DFT results

B2 PdCu (space group Pm-3m) (at 16 GPa) was studied in DFT (LDA), where its mean density of states in a window of roughly ±0.2 eV centred on EF equals 0.921 states/eV per atom and its ⟨vF⟩ equals 3.332 10⁵ m/s.
MoMn3Ge2C2 (space group P3m1, trigonal) was studied in DFT-PBEsol, where its V/N equals 11.3 A^3/atom.
ordered Cs0.5Rb0.5AuClF2 (space group Cm, monoclinic) was studied in DFT (r2SCAN), where its lowest zone-center optical phonon frequency (negative if imaginary) equals 30.92 cm-1.
Within DFT-PBEsol, CaZn2P2 (space group P-3m1, trigonal) (+4.5% uniaxial strain parallel to [11-20]) is found to have a V/N of 19.0 A^3/atom. Experiment gives unstrained CaZn2P2 (P-3m1) a volume of 19.31 Å³/atom (diffraction).
Within PET-OMat-S (machine-learned potential), MnCu4In (space group F-43m, cubic) (+3% uniaxial strain parallel to [110]) is found to have a lowest zone-center optical phonon frequency (negative if imaginary) of 59.84 cm-1.
MgZn5O6 (space group P-3m1, trigonal) was studied in r2SCAN+D3(BJ)-ATM, where its V/N equals 9.6 A^3/atom.
KLi2AcAs2 (space group C2/m, monoclinic) was studied in hybrid DFT (HSE06), where its calculated energy band gap equals 1.57 eV.
ordered Mg0.8Zn0.2Se (space group R3m, rhombohedral) was studied in PET-OMat-S (machine-learned potential), where its V/N equals 26.3 A^3/atom.